Within harmonic transition-state theory on RPBE//rev-vdW-DF2, CH3NHC* dissociation to CH3NC* + H* at the (0001) surface of ruthenium is found to have a log10 of the forward rate constant in s⁻¹ (200 °C) of 3.1, a log10 of the forward rate constant in s⁻¹ (300 °C) of 5.0, a log10 of the forward rate constant in s⁻¹ (400 °C) of 6.3 and a log10 of the backward rate constant in s⁻¹ (300 °C, per site at unit coverages) of 4.3. Within r2SCAN ΔSCF on r2SCAN+rVV10 geometries, an Al atom (bonded to 2 C and Cl, and to O of the surface) of intact adsorbed AlMe2Cl on amorphous HfO2 with 6.7 OH per nm² (coverage 0.84 per nm²) (remark: its lab check passed, but had no case like this; one small patch, and a learned potential made the glass; its calibration, in a metal, may not carry over) is found to have a core-level Al 2p3/2 binding energy (from the vacuum level of the adsorbate-free surface, calibrated to one measured line) of 77.48 eV. Within r2SCAN+rVV10, a short-circuited Pt(111)/Hf0.5Zr0.5O2(001)/Pt(111) capacitor with a polar Pca2_1 film (8 cation layers, ordered cation arrangement, fcc platinum pseudomorphic to the film, single ferroelectric domain, abrupt junctions, P relative to centrosymmetric cubic fluorite) (remark: not checked against measurements; the electrode is strained by up to 5.7%; an electrode reconstructed) is found to have an out-of-plane electric field in the film (negative if it opposes the polarization) of 0.7 MV/cm. a single Rh atom adsorbed at an A-type, square-microfaceted step of Ir(111) was studied in transition-state theory on PBEsol with r2SCAN+rVV10's prefactor (remark: the same calculation in r2SCAN+rVV10 missed its lab check on barriers; the prefactor is assumed, and may be tenfold off), where its rate per path of descending the step by exchange (25 °C) equals 0.010 s⁻¹, its rate per path of descending the step by exchange (100 °C) equals 8.0 s⁻¹, its rate per path of descending the step by exchange (250 °C) equals 16000 s⁻¹ and its rate per path of descending the step by exchange (400 °C) equals 1.1e+06 s⁻¹. Within ωB97M-V/SMD//B3LYP-D4, the wet-etch step in which HF and H3O⁺ in water jointly break the Y-O bond of the Y2O3 cluster model Y(OH)F(H2O)-OY(OH)2(H2O) (microsolvated by 3 additional H2O, c(preassociated etchant) = 1 mol/L, entering ligand first adds to the metal center) (remark: this method missed its lab check; rough, as its top isn't a saddle; the metal has fewer neighbors than in many solids, so may react far more easily than its film; the metal may hold too few waters; ωB97M-V's barriers on metals are below measured ones; forms with a further bridge, which can be much lower, were left out) is found to have a gas-phase electronic part of the Gibbs energy barrier at 25 °C of 68.2 kJ/mol, a continuum solvation part of the Gibbs energy barrier at 25 °C of -26.2 kJ/mol, a zero-point part of the Gibbs energy barrier at 25 °C of 5.0 kJ/mol, a thermal enthalpy part of the Gibbs energy barrier at 25 °C of -5.0 kJ/mol and an entropic (-TΔS) part of the Gibbs energy barrier at 25 °C of 11.1 kJ/mol. The point defect C_O in α-alumina (charge -1, C2 symmetry, atom: the defect's C, with 4 Al as neighbours) was studied in r²SCAN, where its on-site force constant (stiffest axis, with all other atoms held) equals 35.7 eV/Å², its on-site force constant (middle axis, with all other atoms held) equals 27.4 eV/Å² and its on-site force constant (softest axis, with all other atoms held) equals 13.9 eV/Å². Within scalar-relativistic PBE0, a single gas-phase pair of neutral Ga and Pt atoms (zero of energy at infinitely separated atoms, lowest electronic state obtained) (remark: not checked against measurements) is found to have an interaction energy (0.35 Å apart) of 8363.6 eV, an interaction energy (0.4 Å apart) of 5705.1 eV, an interaction energy (0.45 Å apart) of 4022.9 eV, an interaction energy (0.5 Å apart) of 2888.6 eV, an interaction energy (0.6 Å apart) of 1512.1 eV and an interaction energy (0.7 Å apart) of 832.9 eV. An O atom (neighbours Zn at 1.93 Å (which has 4 O), Zn at 1.95 Å (4 O), Zn at 1.99 Å (4 O), Zn at 2.03 Å (3 O); 2.96 Å from the defect) at an O vacancy (charge 0; the missing O was bonded to 1 In, 1 Ga and 1 Zn; nearest metals In at 1.1 Å, Zn at 1.8 Å, Ga at 2.9 Å, Zn at 3.1 Å and Zn at 3.3 Å) in a-InGaZnO (In:Ga:Zn = 1:1:4) was studied in HSE06 ΔSCF on r2SCAN geometries (remark: not checked against measurements; a learned potential made the glass), where its core-level O 1s binding-energy shift (relative to its element's mean in the defect-free film) equals 0.14 eV. Within LDA, rutile-type TiO2 ((111) film, +0.5% biaxial strain, space group C2/m, ideal rutile axes with a ≤ b) (remark: the same calculation in r2SCAN+rVV10 missed its lab check; r2SCAN+rVV10 missed a lab check of how strain shifts anatase's soft mode; undoped rutile TiO2 comes out much too soft) is found to have a soft-mode frequency along a of 106 cm-1, a soft-mode frequency along b of 106 cm-1, a soft-mode frequency along c of 88 cm-1, a soft-mode share of the ionic permittivity along a of 0.58, a soft-mode share of the ionic permittivity along b of 0.58 and a soft-mode share of the ionic permittivity along c of 0.13. Al on Si's site in Si2N2O (Cmc21) (net spin 2 μB at charge +1 and 1 μB at charge 0) was studied in DD-r2SCAN (remark: from an extrapolated curve; such values missed their lab check), where its relaxation energy (charge +1, from the geometry of charge 0) equals 1.03 eV and its Huang Rhys factor (charge +1, from the geometry of charge 0) equals 14. a single gas-phase pair of neutral Ge and Sn atoms (lowest state identified, spin-unrestricted SCF) was studied in scalar-relativistic r2SCAN, where its net number of unpaired spins (1.5 Å apart) equals 0.00, its net number of unpaired spins (1.6 Å apart) equals 0.00, its net number of unpaired spins (1.8 Å apart) equals 0.00, its net number of unpaired spins (2 Å apart) equals 2 and its net number of unpaired spins (2.2 Å apart) equals 2. An O atom (neighbours Ga at 1.87 Å (which has 4 O), In at 2.07 Å (5 O), In at 2.13 Å (4 O); 3.26 Å from the defect) at an O vacancy (charge 0; the missing O was bonded to 2 In and 1 Ga; nearest metals In at 1.9 Å, In at 1.9 Å, Ga at 3.0 Å, In at 3.1 Å and Ga at 3.5 Å) in amorphous InGaZnO4 was studied in LAK with a full core hole on r2SCAN geometries (remark: such values missed their lab check; a learned potential made the glass), where its shift of the onset of the O K-edge absorption (relative to the same atom without the defect) equals -0.86 eV and its shift of the centroid of the O K-edge absorption (relative to the same atom without the defect) equals 0.24 eV. The B_C–H_i pair in diamond (carbon) (charge 0, C1 but nearly Cs symmetry, local vibrational mode: the 2nd highest of 3) was studied in HSE06 at r2SCAN's lattice, where its harmonic wavenumber equals 2219 cm-1. the dissociation of adsorbed SiO into adsorbed O and Si on Mo(111) was studied in harmonic transition-state theory on optB88-vdW//rev-vdW-DF2 (remark: the same calculation in rev-vdW-DF2 missed its lab check on barriers), where its log10 of the forward rate constant in s⁻¹ (200 °C) equals 8.0, its log10 of the forward rate constant in s⁻¹ (300 °C) equals 8.9, its log10 of the forward rate constant in s⁻¹ (400 °C) equals 9.4, its log10 of the backward rate constant in s⁻¹ (300 °C, per site at unit coverages) equals 5.7 and its log10 of the reaction probability per collision from the gas (300 °C) equals 0.0. An O atom (neighbours Zn at 1.90 Å (which has 4 O), Zn at 1.94 Å (4 O), In at 2.08 Å (4 O); 3.11 Å from the defect) at an O vacancy (charge +1; the missing O was bonded to 3 In; nearest metals In at 2.1 Å, In at 2.2 Å, In at 2.6 Å, In at 3.3 Å and Zn at 3.5 Å) in a-InGaZnO (In:Ga:Zn = 2:1:2) was studied in r²SCAN (remark: a learned potential made the glass; this form is never the stable one in HSE06), where its net s spin on the atom (in its PAW sphere) equals 0.005 electrons and its net p spin on the atom (in its PAW sphere) equals 0.049 electrons. Within r2SCAN+rVV10, adsorbed TMA on the clean InP (110) facet (adsorbed as the whole molecule, 0.68 per square nanometre) is found to have a deformation energy of the surface of 0.22 eV, a deformation energy of the adsorbate of 0.70 eV, an interaction energy of the deformed adsorbate and surface of -2.37 eV and a nonlocal dispersion term of the adsorption energy of -0.36 eV. Within r2SCAN+rVV10, the band of the antisymmetric Si-Cl stretch of Cl bonded to Si (one mode per cell) at the reacting site after the step SiH2Cl2(g) → SiHCl2* + H* (at the two atoms of one dimer (bare Si and bare Si)) on silicon (001) (clean, 2x1 reconstruction) (2.4 nm² surface cell) (remark: not checked against measurements; this method's intensities are noisy on Si and Ge, and weak ones by twofold or more; the product may have lower forms) is found to have an infrared intensity (per cell, field normal to the surface) of 0.1 km/mol. gaseous CCl3O⁺ (singlet, in loosely held pieces, cation of: trichloromethoxy radical) was studied in ωB97X-D3(BJ), where its least positive Hirshfeld charge on one Cl atom equals 0.05 e, its most positive Hirshfeld charge on one Cl atom equals 0.45 e, its Hirshfeld charge on the C atom equals 0.38 e and its Hirshfeld charge on the O atom equals 0.06 e. In experiments on ScNi (Pm-3m), a = 3.171 Å (diffraction). Within PBEsol, cubic ScNi (Pm-3m) is found to have a lattice constant a of 3.122 Å. hexagonal NiPdAs (P-62m) (r2SCAN-relaxed structure) was studied in LAK + Boltzmann transport with a constant mean free path (remark: not checked against measurements), where its transverse orbital magnetoresistance Δρ/ρ (averaged over three axes, with field times mean free path at 100 T nm) equals 1.9 %, its transverse orbital magnetoresistance Δρ/ρ (averaged over three axes, with field times mean free path at 1000 T nm) equals 45 %, its longitudinal orbital magnetoresistance Δρ/ρ (averaged over three axes, with field times mean free path at 100 T nm) equals 0.88 % and its longitudinal orbital magnetoresistance Δρ/ρ (averaged over three axes, with field times mean free path at 1000 T nm) equals 17 %. the gas-phase ligand exchange Rh(acac)(cod) + Al(CH3)3 → Rh(CH3)(cod) + Al(acac)(CH3)2 (acac: acetylacetonate, cod: 1,5-cyclooctadiene) was studied in PBE0-D3(BJ)//ωB97X-D3(BJ) (remark: not checked against measurements; one step's saddle wasn't found in DFT), where its transition-state enthalpy at 298 K (relative to the separated reactants, singlet path, step 2 of 2) equals -79.6 kJ/mol. gaseous Ir(EtCp)(cod) (cod: 1,5-cyclooctadiene) was studied in PBE0-D3(BJ), where its dipole moment equals 1.25 D, its HOMO energy equals -5.56 eV, its calculated HOMO-LUMO gap equals 5.35 eV, its zero-point energy equals 851.4 kJ/mol, its standard entropy at 298 K equals 506 J/(mol K) and its harmonic wavenumber of the strongest infrared band equals 3008 cm-1. A surface S atom (bonded to As and 2 Ga; 0.4 Å below the surface's top heavy atom; one of 4 alike) of GaAs(100)-(2×2), ending in As-S pairs was studied in r2SCAN ΔSCF on r2SCAN+rVV10 geometries (remark: its lab check passed, but had no case like this), where its core-level S 2p3/2 binding energy (from the vacuum level, calibrated to one measured line) equals 167.04 eV. Within HSE06 on r2SCAN geometries, a Ga atom (with a share of the trapped electrons; neighbours O at 1.88, 1.92 and 1.96 Å; nearest metal In at 2.78 Å; 1.61 Å from the defect) at an O vacancy (charge 0; the missing O was bonded to 2 In and 1 Ga; nearest metals Ga at 1.6 Å, In at 2.0 Å, In at 2.6 Å, In at 2.9 Å and In at 3.7 Å) in amorphous indium gallium oxide with an atomic In:Ga ratio of 3:1 (remark: such values missed their lab check; a learned potential made the glass) is found to have a quadrupole coupling C_Q of ⁷¹Ga of -22.8 MHz and a field-gradient asymmetry η of 0.49. Within PBEsol, wurtzite AlN with Hf on 6.25% of the cation sites and compensating vacancies on 2.08% of the cation sites ((0001) film at -1% biaxial strain, one quasi-random Al44Hf3N48 cell) (remark: not checked against measurements) is found to have a static permittivity perpendicular to c (at fixed strain) of 8.68 and a static permittivity along c (at fixed strain) of 10.49. a single gas-phase pair of neutral Al and I atoms (zero of energy at infinitely separated atoms, lowest electronic state obtained) was studied in scalar-relativistic MP2 (remark: not checked against measurements; less sure, as one determinant describes the pair poorly), where its interaction energy (0.5 Å apart) equals 1301.0 eV. atomic Ti adsorbed on Si/Ti-terminated Ti5Si3(0001) was studied in optB88-vdW//rev-vdW-DF2 (remark: the same calculation in rev-vdW-DF2 missed its lab check), where its formation energy (against Ti(s)) equals 0.03 eV. An O atom (neighbours Zn at 2.03 Å (which has 4 O), In at 2.11 Å (5 O), Zn at 2.12 Å (4 O), Zn at 2.18 Å (5 O); 2.48 Å from the defect) at interstitial H (charge 0; as H on metal; nearest metals Zn at 1.9 Å, Zn at 2.2 Å, Zn at 2.7 Å, Zn at 2.7 Å and Zn at 2.9 Å) in amorphous indium zinc oxide with an atomic In:Zn ratio of 1:3 was studied in r²SCAN (remark: a learned potential made the glass; this form is never the stable one in HSE06), where its isotropic ¹⁷O hyperfine coupling equals -23.7 MHz, its principal ¹⁷O hyperfine value (smallest in size) equals -11.5 MHz, its principal ¹⁷O hyperfine value (middle in size) equals -11.8 MHz and its principal ¹⁷O hyperfine value (largest in size) equals -47.8 MHz. Within ωB97M-V/C-PCM//B3LYP-D4, water attack on the SiN_x model cluster Si(NH2)3-NHSiH3 in the aqueous phase with rupture of the Si–N bond (pure water, 3 explicit water molecules added, via the associative pathway) (remark: this method missed its lab check) is found to have a Gibbs energy of the reactant complex relative to the separated reactants (25 °C) of 23.4 kJ/mol, a Gibbs energy of the first transition state relative to the separated reactants (Si-O forms, 25 °C) of 80.5 kJ/mol, a Gibbs energy of the first intermediate relative to the separated reactants (adduct, 25 °C) of 5.2 kJ/mol, a Gibbs energy of the second transition state relative to the separated reactants (H transfer, 25 °C) of 50.6 kJ/mol, a Gibbs energy of the second intermediate relative to the separated reactants (adduct, 25 °C) of 42.6 kJ/mol and a Gibbs energy of the third intermediate relative to the separated reactants (adduct, 25 °C) of 31.7 kJ/mol. A Zn atom (bonded to 4 O; 3.67 Å from the defect) at an O vacancy holding one H (charge +1; as H on metal; the missing O was bonded to 3 In; nearest metals In at 2.1 Å, In at 2.2 Å, In at 2.9 Å, In at 3.5 Å and Zn at 3.6 Å) in amorphous indium zinc oxide with an atomic In:Zn ratio of 1:5 was studied in LAK on r2SCAN geometries (remark: such values missed their lab check; a learned potential made the glass), where its quadrupole coupling C_Q of ⁶⁷Zn equals 24.0 MHz. the reaction Ni(dmap)2* → Ni(CH3N(CH3)CHCH(CH3)O)(dmap)* + H* on Si-terminated NiSi2(111) (dmap: 1-dimethylamino-2-propoxide) was studied in RPBE//rev-vdW-DF2, where its activation barrier from the adsorbed reactant equals 2.16 eV and its energy of the transition state relative to the gas-phase reactant equals 2.22 eV. HfCl4 adsorbed on hydroxylated MgO(111), with 13.1 bridging OH per nm² (adsorbed as the whole molecule, 1.09 per square nanometre) was studied in HSE06-D3//r2SCAN+rVV10 (remark: not checked against measurements), where its adsorption energy (negative if bound) equals -2.97 eV.